Task: estimate the hybrid DFT (HSE06) result for MnCu8 (space group I4/mmm) (on the lattice of MnPt8).
Answer: computed band-gap energy 0.0 eV

Task: estimate the SCAN+rVV10 result for Ga2S3 (space group Imm2) (-0.5% biaxial strain parallel to (001)).
Answer: computed band-gap energy 1.9 eV
In the lab, unstrained Ga2S3 (Cc) shows a band gap of 3.2 eV.

Q: What does DD-r²SCANH+SOC give for ZnGa2SiN4 (space group I-42m)?
A: The computed band-gap energy is 4.5 eV.

Q: What does DFT (r2SCAN) give for Ti6FeRuRh4 (space group I4/mmm)?
A: The computed band-gap energy is 0.0 eV.

Task: estimate the rev-vdW-DF2 result for Cd2HgS2Te (space group Cm).
Answer: computed band-gap energy 0.0 eV

Task: estimate the rVV10 result for ordered W0.75Mo0.25S1.25Se0.75 (space group P3m1) (uniaxial strain ∥ [11-20]: +1.6%, transverse dimensions constant).
Answer: computed band-gap energy 0.5 eV

Q: What does B1WC give for InSb?
A: The computed band-gap energy is 0.0 eV.
Experiment gives InSb (F-43m) a band gap of 0.18 eV (cubic, 300 K).

Q: What does PBE0 give for MgIn2SiO6 (space group R-3)?
A: The computed band-gap energy is 4.7 eV.

Q: What does hybrid DFT (HSE06) give for Ca2V2O7 (space group P-1) (uniaxial strain ∥ [010]: +3%)?
A: The computed band-gap energy is 4.5 eV.
In the lab, unstrained Ca2V2O7 (P-1) shows a band gap of 2.67 eV (powder, UV-visible absorption edge).

Task: estimate the DFT (r2SCAN) result for MoVTe4 (space group P-6m2) (uniaxial strain ∥ [1-100]: -4.5%, transverse dimensions constant) (remark: doubtful: the gap is so narrow that the bands may be crossed or inverted).
Answer: computed band-gap energy 0.1 eV

Q: What does HISS+SOC give for LaCu2InO4 (space group P-3m1) (+1.5% biaxial strain parallel to (0001))?
A: The computed band-gap energy is 2.4 eV.

Task: estimate the WC result for WGe2 (space group I4/mmm) (uniaxial strain ∥ [100]: +1.5%).
Answer: computed band-gap energy 0.0 eV

Q: What does hybrid DFT (HSE06) give for BaCaMgTe3 (space group Cmcm) (+3% biaxial strain in (100), no Poisson relaxation)?
A: The computed band-gap energy is 2.4 eV.

Q: What does DFT (r2SCAN) give for CsInBr2 (space group C2/c)?
A: The computed band-gap energy is 2.6 eV.

Q: What does LDA+U give for ordered Cd0.25Zn0.75Se0.75Te0.25 (space group Pmm2) (uniaxial strain ∥ [010]: -1.2%)?
A: The computed band-gap energy is 0.7 eV.

Q: What does hybrid DFT (HSE06) give for RuO2 (space group P42/mnm) (+1% uniaxial strain along [100])?
A: The computed band-gap energy is 0.0 eV.
Measurements on unstrained RuO2 (rutile, P42/mnm) find a band gap of 0 eV (metallic, no gap).

Task: estimate the MS2 result for half-Heusler TiPtGe (space group F-43m) (external pressure of 3 GPa).
Answer: computed band-gap energy 1.1 eV

Task: estimate the hybrid DFT (HSE06) result for B2 IrAl (+2.25% biaxial strain parallel to (110)).
Answer: computed band-gap energy 0.0 eV

Q: What does PBEsol+D3 give for LaAuS2 (space group P21/m) (uniaxial strain ∥ [100]: +3.6%)?
A: The computed band-gap energy is 1.2 eV.

Q: What does optPBE-vdW give for Y4Sc2C3 (space group C2/m)?
A: The computed band-gap energy is 0.0 eV.

Task: estimate the BEEF-vdW result for LaCuGa2Al (space group Imm2) (on the lattice of LaPtGa2Al).
Answer: computed band-gap energy 0.0 eV

Task: estimate the hybrid DFT (HSE06) result for zinc blende GaN (space group F-43m).
Answer: computed band-gap energy 3.0 eV
When GaN (F-43m) is measured, the band gap is 3.3 eV (zincblende, 0 K, direct).

Q: What does hybrid DFT (HSE06) give for Ti3In (space group Pm-3m)?
A: The computed band-gap energy is 0.0 eV.

Task: estimate the hybrid DFT (HSE06) result for ordered Ge0.3Si0.7 (space group Imm2) (uniaxial strain ∥ [010]: +1%).
Answer: computed band-gap energy 0.9 eV
In the lab, Ge0.3Si0.7 (alloy, amorphous) shows an optical gap of 1.5 eV (film, hydrogenated (a-SiGe:H), Tauc plot).

Task: estimate the DFT (r2SCAN) result for Ge2S3 (space group R-3) (uniaxial strain ∥ [0001]: +2%, transverse dimensions constant).
Answer: computed band-gap energy 0.5 eV

Q: What does hybrid DFT (HSE06) give for rock-salt TaC (space group Fm-3m) (+0.75% shear strain between [001] and [110])?
A: The computed band-gap energy is 0.0 eV.

Task: estimate the AM05 result for Mg3Y3Zn2Al (space group P-62m) (remark: doubtful: it relaxed to a cell whose proportions differ from the given one's by over 8%).
Answer: computed band-gap energy 0.0 eV

Q: What does LC-ωPBE give for Pb3SeTe2 (space group Immm) (+2% biaxial strain parallel to (001))?
A: The computed band-gap energy is 4.3 eV.

Q: What does rev-vdW-DF2 give for PbBr3 (space group C2/m) (+1.12% shear strain between [100] and [010])?
A: The computed band-gap energy is 1.7 eV.

Q: What does GW (G0W0 from HSE06) give for Na2HgCl4 (space group Cmmm)?
A: The computed band-gap energy is 5.1 eV.

Q: What does HSE12 give for CdGaAsS (space group R3m)?
A: The computed band-gap energy is 1.7 eV.

Q: What does TASK give for ordered CuIn0.5Al0.5Te2 (space group I-42m)?
A: The computed band-gap energy is 0.9 eV.